With DFT-PBEsol, we obtain for Ga$_{2}$InN$_{3}$ [P3m1, no. 156] a cell volume per atom of 12.7 A^3/atom.

Calculations on CrNb$_{3}$N$_{4}$ [C2/m, no. 12] with DFT-PBEsol (remark: not the ground state) yield a mass density of 8.000 g/cm³, a mean distance to the closest neighbouring atom of 2.098 Å, a lattice parameter a of 10.14 Å, a length of lattice vector b of 3.061 Å, a lattice constant c of 5.250 Å and a β (conventional cell) of 99.86 °.

With DFT-PBEsol, we obtain for TiBaO$_{3}$ [Pm$\bar{3}$m, no. 221] (using the BaPbO$_{3}$ cell parameters) a mean distance to the closest neighbouring atom of 2.324 Å and a mean Ti-site bond distance (CN = 6) of 2.146 Å.

Calculations on Tl$_{2}$Cs$_{2}$Br$_{3}$Cl$_{3}$ [Fmm2, no. 42] (uniaxially strained by +1.6% along [010], zero transverse strain) with MACE-MPA-0 (machine-learned potential) yield an elastic strain energy of 0.740 meV per atom and a uniaxial stress σ (positive in tension) of 0.365 GPa.

With DFT-r2SCAN, we obtain for Cd$_{4}$S$_{3}$Te [P3m1, no. 156] a compression modulus of 55 GPa.

With Stillinger-Weber (force field), we obtain for ZnHgS$_{2}$ [P6$_{3}$mc, no. 186] (remark: without LO-TO splitting) a top zone-centre optical mode of 449 1/cm.

Calculations on Si$_{5}$Ge$_{7}$ [P3, no. 143] with PET-OMAD-S (machine-learned potential) yield a G$_{Hill}$ of 45.49 GPa, a Young's modulus (Voigt–Reuss–Hill average) of 113.0 GPa, a second-order elastic constant C$_{11}$ of 136.1 GPa, a second-order elastic constant C$_{12}$ of 44.95 GPa, a second-order elastic constant C$_{13}$ of 33.56 GPa and a second-order elastic constant C$_{33}$ of 161.1 GPa.

With DFT-PBEsol, we obtain for ZnTe [R3m] a mass density of 5.734 g/cm³, a mean distance to the closest neighbouring atom of 2.627 Å, a lattice parameter a of 4.293 Å, a lattice constant c of 10.51 Å and a shortest Zn nearest-neighbor distance of 2.627 Å. Experimentally, ZnTe (cubic, F-43m) has a density of 5.636 g/cm³ (single crystal, 298 K).

With DFT-PBEsol, we obtain for a sheet of VSe$_{2}$ a lattice parameter a of 3.265 Å, a mean distance to the closest neighbouring atom of 2.462 Å, a thickness between the outermost atoms of 3.167 Å, a minimum first-shell distance around V of 2.462 Å and a d$_{max}$ from V to its first coordination shell of 2.462 Å.

Calculations on HfO$_{2}$ [Pca2$_{1}$, no. 29] ([100] axis strained uniaxially by +2%) with HSE06@PBE yield a calculated smallest valence-to-conduction band gap at the same k-point of 6.507 eV. In experiments on unstrained HfO2 (monoclinic, P21/c), the smallest direct gap is 5.61 eV (powder, 300 K, diffuse reflectance).

Calculations on cubic perovskite CdCsCl$_{3}$ (+2% (001) biaxial strain) with PBE+D3 yield a cell volume per atom of 30.6 A^3/atom. As measured, unstrained CdCsCl3 (Pm-3m) has a volume of 28.12 Å³/atom (diffraction).

With DFT-PBEsol, we obtain for GeSi$_{4}$C$_{5}$ [I$\bar{4}$, no. 82] ([110] axis strained uniaxially by -3%) a directionally averaged hole effective mass (harmonic mean) of 0.482 m₀, an elastic strain energy of 11.99 meV per atom and a uniaxial stress σ (positive in tension) of -11.37 GPa.

With HSE06@PBE, we obtain for a sheet of WSSe (+2.4% in-plane biaxial strain) a calculated VBM–CBM gap of 1.92 eV.

With MACE-MPA-0 (machine-learned potential), we obtain for Cd2In3GaO8 [R-3m] a G$_{Hill}$ of 46.41 GPa, a Young's modulus (Voigt–Reuss–Hill average) of 124.5 GPa, a second-order elastic constant C$_{11}$ of 210.0 GPa, a second-order elastic constant C$_{12}$ of 105.3 GPa, a second-order elastic constant C$_{13}$ of 86.21 GPa and a second-order elastic constant C$_{33}$ of 207.0 GPa.

Calculations on zinc-blende AlAs [F-43m] (-1.5% biaxial strain in the (001) plane) with DFT-PBE yield a minimum optical phonon frequency ω$_{min}$ at the Γ point (imaginary modes negative) of 351.2 1/cm and a ⟨ε$_{∞}$⟩ of 9.474. In experiments on unstrained AlAs (F-43m), the electronic permittivity is 8.16.

Calculations on TiHfO$_{4}$ [Pc, no. 7] with DFT-PBEsol yield a minimum optical phonon frequency ω$_{min}$ at the Γ point (imaginary modes negative) of 126.6 1/cm.

With PBE+D3(BJ), we obtain for Sn$_{3}$GeSe$_{8}$ [P$\bar{3}$m1, no. 164] an E$_{form}$ of -0.30 eV per atom.

Calculations on GaInLa [P$\bar{6}$m2, no. 187] (-0.75% (10$\bar{1}$0) biaxial strain) with PBE+D3(BJ) yield a density of states within about 0.2 eV of the Fermi energy of 0.521 states/eV per atom and an average Fermi velocity of 5.443 10⁵ m/s.

With DFT-PBEsol, we obtain for MoWCrO$_{9}$ [P2/m, no. 10] a lattice parameter a of 7.165 Å, a length of lattice vector b of 3.744 Å, a lattice constant c of 7.174 Å, a mass density of 4.663 g/cm³, a mean distance to the closest neighbouring atom of 1.843 Å and a β (conventional cell) of 118.3 °.

Calculations on Ni$_{2}$Ge [P6$_{3}$/mmc, no. 194] with MACE-MPA-0 (machine-learned potential) yield a cell volume per atom of 11.9 A^3/atom.

Calculations on TiCaO$_{3}$ [Pm$\bar{3}$m, no. 221] (using the SrTiO$_{3}$ cell parameters) with DFT-PBEsol (remark: without LO-TO splitting) yield a top zone-centre optical mode of 538 1/cm.

With GFN1-xTB (tight binding), we obtain for BiTe [P$\bar{3}$m1, no. 164] ((0001) biaxial strain, ε$_{∥}$ = -1.5%, ε$_{⊥}$ = 0) an elastic strain energy of 6.834 meV per atom and an avg. in-plane stress (+ = tension) of -2.432 GPa.

Calculations on Li3Cu2Zn3 [P4mm] with DFT (LDA) yield a density of states within about 0.2 eV of the Fermi energy of 0.305 states/eV per atom.

With SCAN, we obtain for Sn5MgSe6 [P4mm] (remark: doubtful: it includes the strain energy of another functional's geometry) an E$_{form}$ of -0.36 eV per atom.

With DFT-r2SCAN, we obtain for Pd$_{2}$ThGe$_{2}$ [I4/mmm, no. 139] a compression modulus of 139 GPa.

Calculations on Pb$_{6}$Co$_{2}$Li [P4/mbm, no. 127] with DFT-PBE yield a lattice parameter a of 6.862 Å and a lattice constant c of 9.023 Å.

Calculations on CoLi$_{3}$Rb$_{2}$O$_{4}$ [Ibam, no. 72] with PBE+U yield a net magnetization of 0.00 μB per atom.

With AM05, we obtain for SnTiCs$_{4}$Cl$_{12}$ [P4/mmm, no. 123] an electron band mass of 3.33 m₀.

Calculations on ScBiTi2O6 [R3] with MACE-MPA-0 (machine-learned potential) yield a second-order elastic constant C$_{44}$ of 44.47 GPa, a Poisson's ratio from the Hill-averaged bulk and shear moduli of 0.375, a longitudinal sound speed in the polycrystalline material of 5.896 km/s, a polycrystalline transverse sound velocity of 2.639 km/s and a Debye temperature from elastic wave velocities of 386.5 K.

With DFT-PBE, we obtain for Sr2ZrTiO6 [P4/mmm] (at 5 GPa) a lattice parameter a of 5.670 Å, a lattice constant c of 4.044 Å, a mass density of 5.240 g/cm³, a mean distance to the closest neighbouring atom of 2.145 Å, a minimum first-shell distance around Zr of 2.022 Å and a d$_{max}$ from Zr to its first coordination shell of 2.067 Å.

With DFT-PBEsol, we obtain for NbTaCN [Pm, no. 6] ((001) biaxial strain, ε$_{∥}$ = +2%, ε$_{⊥}$ = 0) a calculated VBM–CBM gap of 0.00 eV.

Calculations on hcp Mg [P63/mmc] with DFT-PBE yield a compression modulus of 37 GPa. Measurements on it find a bulk modulus of 35.6 GPa (hcp, 298 K, annealed).